First-principles data

* Co2AlB2 [Cmmm]: DFT (r2SCAN) formation enthalpy -0.26 eV atom⁻¹
* TiNi15Si4 [P4/mmm]: DFT (r2SCAN) formation enthalpy -0.44 eV atom⁻¹
* CdSe2 [Pnnm]: r2SCANh formation enthalpy -0.46 eV atom⁻¹
* monoclinic vanadium sesquioxide: r2SCAN+U formation enthalpy -2.52 eV atom⁻¹; vs expt.: V2O3 (R-3c): formation enthalpy = -1219 kJ/mol (298 K, Kubaschewski thermochemical tables)
* B2 lithium auride: DFT (r2SCAN) formation enthalpy -0.53 eV atom⁻¹
* triclinic Sn8Zn8Mg8Ge8AsN31 [P1]: DFT (r2SCAN) formation enthalpy -0.38 eV atom⁻¹
* orthorhombic InNi2Y2 [Cmmm]: DFT-PBEsol formation enthalpy -0.55 eV atom⁻¹
* orthorhombic RhInLi2F8 [P2_12_12]: DFT (r2SCAN) formation enthalpy -2.60 eV atom⁻¹